In experiments on LiCrO2 (R-3m), the ordered moment is 2.68 μB (for Cr, give or take 0.13). lithium chromium oxide (LiCrO2) in #63 was studied in PBEsol+U, where its largest local magnetic moment (spin contribution) equals 2.941 Bohr magnetons.
Within HISS, Pb2Fe2OS2F2 in I4/mmm (-1% biaxial strain in the (001) plane) is found to have a largest local magnetic moment (spin contribution) of 3.489 Bohr magnetons, a strain energy per atom of 2.074 meV/atom and a mean biaxial stress (tension positive) of -2.009 GPa.
Mg2Mn3O8 in P63mc was studied in vdW-DF-cx, where its largest local magnetic moment (spin contribution) equals 2.737 Bohr magnetons.
CaMnF6 in #148 was studied in r2SCAN (remark: doubtful: it relaxed to a cell whose proportions differ from the given one's by over 8%), where its largest local magnetic moment (spin contribution) equals 2.568 Bohr magnetons.